Computed values

Rh3LiNa2S6 (#148) by r2SCAN meta-GGA -> harmonic mean of the directional hole effective masses 1.362 m_0, GH 40.53 GPa, modulus of elasticity (Hill average) 103.1 GPa, ΔE_mix vs. P-3m1 LiRhS2 and P-3m1 NaRhS2 11.74 meV atom⁻¹, Hill-averaged Poisson ratio 0.272, vL (polycrystal) 5.386 km s⁻¹
Ag7Au (#225), neutral vacant Au site, periodic cell with 32 atoms by r2SCAN meta-GGA (remark: doubtful) -> DOS within ~0.4 eV of EF 0.250 states/eV per atom
CdSnO3 (P21/m), (010) surface, 6.5 Å film by HSE06 hybrid DFT -> theoretical band gap 2.51 eV; vs experiment: bulk CdSnO3 (Pnma): band gap 3.0 eV (powder)
Cu3Ni4 (#139) by r2SCAN meta-GGA -> cell parameter a 2.482 Å, c-axis length 24.74 Å